First-principles data

rock-salt CaS (Fm-3m) / PBEsol+D3 / theoretical bandgap 2.13 eV [measured: band gap = 4.4 eV (indirect)]
RbO₃Br (#160) / DFT (PBEsol) / G_Hill 13.32 GPa / aggregate Young's modulus Y (VRH) 32.64 GPa / c11 44.20 GPa / c12 12.95 GPa / c13 11.83 GPa / c33 24.23 GPa
hexagonal lithium iodide / DFT (PBEsol) (remark: without LO-TO splitting) / highest Γ-point phonon frequency 309 cm^-1 [measured: LiI (Fm-3m): highest zone-centre phonon = 144 cm⁻¹ (film, far-infrared transmission)]
SrMgSi (#187) / PET-MAD-S 1.6 (machine-learned potential) / formation energy from the elements -0.34 eV per atom
Hf2CuAl (Fm-3m) / DFT (PBEsol) / lowest zone-center optical phonon frequency (negative if imaginary) 90.52 cm^-1
LaLu3S4 (Pm-3m) / DFT (PBE) / electronic density of states near the Fermi level (within about 0.4 eV) 0.434 states/eV per atom / mixing enthalpy with respect to Fm3̄m LaS and Fm3̄m LuS 88.52 meV/atom
beta-tin / PW91 / electronic density of states near the Fermi level (within about 0.2 eV) 0.510 states/eV per atom / ⟨vF⟩ 12.27 10⁵ m/s / directionally averaged bare plasma frequency 8.858 eV / intraband plasma energy for polarisation parallel to the basal plane 9.201 eV / c-axis unscreened plasma energy 8.129 eV / bulk resistivity × MFP, directional mean 8.456 10⁻¹⁶ Ω m²
MgGeN₂ (magnesium germanium nitride) (#160) / DFT (PBEsol) / c33 299.8 GPa / c44 51.77 GPa / νH 0.284 / isotropic aggregate VP 7.299 km s⁻¹ / transverse wave speed cT in a polycrystalline solid 4.009 km s⁻¹ / elastic Debye temperature θD 581.6 K